| crystal | space group | system | experimental value | theory | remark | result |
|---|---|---|---|---|---|---|
| cubic Li2O | Fm-3m | P = 2.5 GPa | Li2O (Fm-3m) at ambient pressure: band gap = 8.0 eV | PBE | - | calculated band gap 5.22 eV |
| trigonal InCu2Au | P3m1 | constrained to the AuAg2In lattice | - | r²SCAN | - | density of states within about 0.2 eV of the Fermi level 0.291 states/eV per atom |
| tetragonal PtMo2Ti | P42/mmc | - | - | PBEsol | - | density of states within about 0.2 eV of the Fermi level 1.254 states/eV per atom; shear modulus (Hill average) 90.94 GPa; Young's modulus (Hill average) 243.3 GPa; elastic constant C11 462.8 GPa; elastic constant C12 157.5 GPa; elastic constant C13 143.6 GPa |
| BaSiF6 | R-3m | - | - | r²SCAN | - | elastic constant C33 139.4 GPa; elastic constant C44 18.56 GPa; Poisson's ratio (Hill average) 0.301; longitudinal speed of sound in a polycrystal 4.829 km/s; elastic Debye temperature 364.7 K |
| face-centered cubic Ba | - | - | Ba (Im-3m): volume = 63.44 Å³/atom (300 K, diffraction) | revPBE | - | volume 56.2 Å³ per atom |
| rhombohedral NbKO3 | - | P = 6 GPa | - | HSE06@PBE | - | calculated band gap 3.80 eV |
| inverse perovskite BaLiF3 | - | +3% uniaxial deformation along [001] | - | PBEsol | - | volume 12.6 Å³ per atom |
| TiS | P-6m2 | - | - | PBEsol | - | bulk modulus 157 GPa |
| AlSb | F-43m | - | shear modulus = 31.1 GPa (zincblende, isotropic polycrystal average), Young's modulus = 83 GPa (polycrystal, 298 K), C11 = 89.39 GPa (sphalerite, 300 K, ultrasonic wave propagation), C12 = 43.4 GPa (cubic), C44 = 41.6 GPa (cubic ZnS structure) | PBEsol | - | shear modulus (Hill average) 29.17 GPa; Young's modulus (Hill average) 74.10 GPa; elastic constant C11 80.74 GPa; elastic constant C12 40.17 GPa; elastic constant C44 37.22 GPa |
| hexagonal MoNb2N3 | P-6m2 | - | - | r²SCAN | - | phonon-limited resistivity at 300 K 52.4 μΩ cm |
| chalcopyrite GaP0.5As0.5 | - | - | - | PBEsol | - | formation energy -0.36 eV per atom |
| tetragonal ordered CaSe0.5S0.5 | P4/mmm | - | - | rSCAN | - | electron effective mass 0.40 electron masses |
| monoclinic ZrO2 | P21/c | - | volume = 11.72 Å³/atom (diffraction) | PET-OMAD-S (machine-learned potential) | - | volume 11.6 Å³ per atom |
| hexagonal NbB2 | - | (11-20)-plane biaxial strain: -1% | - | CHGNet 0.3.0 (machine-learned potential) | - | energy relative to the unstrained cell 1.587 meV/atom; mean in-plane stress, positive in tension -2.297 GPa |
| trigonal GaBP2 | P3m1 | (0001)-plane biaxial strain: +2% | - | HSE06@PBE | - | calculated smallest direct gap 1.629 eV |
| TiCu | P3m1 | - | - | LDA | doubtful: it relaxed to a cell whose proportions differ from the given one's by over 8% | calculated band gap 0.00 eV |
| cubic diamond (C) | - | +1.6% biaxial (001) strain at constant perpendicular cell length | unstrained C (diamond, Fd-3m): band gap = 5.4 eV (298 K) | PBE0 | - | calculated band gap 5.59 eV |
| ZnGeN2 | R3m | - | ZnGeN2 (Pna21): band gap = 3.4 eV (photoluminescence) | rSCAN | - | calculated band gap 0.00 eV |
| hexagonal W2NbCN2 | P-6m2 | - | - | r²SCAN | - | bulk modulus 380 GPa |
| A15 SnV3 | - | - | - | MS2 | - | density of states within about 0.2 eV of the Fermi level 1.272 states/eV per atom |
| layered CoLiO2 | R-3m | (0001)-plane biaxial strain: +0.75% | - | RPBE | - | energy relative to the unstrained cell 1.104 meV/atom; mean in-plane stress, positive in tension 2.692 GPa |
| PtAs2 | Pa-3 | - | volume = 17.70 Å³/atom (diffraction) | PBEsol | - | volume 17.8 Å³ per atom |
| BeZnS2 | R3m | +1.5% uniaxial strain along [0001] | - | HSE06@PBE | - | calculated band gap 3.84 eV |
| pyrite-type NiAs2 | Pa-3 | - | - | PBE | - | density of states within about 0.4 eV of the Fermi level 0.286 states/eV per atom |